Task: estimate the DFT-PBE result for MgMnSe2 in P-3m1 (remark: not the ground state).
Answer: mean atomic volume 20.7 Å³ per atom

Q: What does DFT-PBEsol give for C15 YIr₂ in Fd3̄m?
A: The mean atomic volume is 17.5 Å³ per atom.
In experiments on it, the volume is 17.75 Å³/atom (diffraction).

Task: estimate the DFT (LDA) result for AlB5P6 in Amm2 (at 6 GPa).
Answer: mean atomic volume 14.3 Å³ per atom

Task: estimate the DFT (LDA) result for Co2Si in Fm-3m.
Answer: mean atomic volume 11.5 Å³ per atom
Experiment gives Co2Si (Pnma) a volume of 10.89 Å³/atom (diffraction).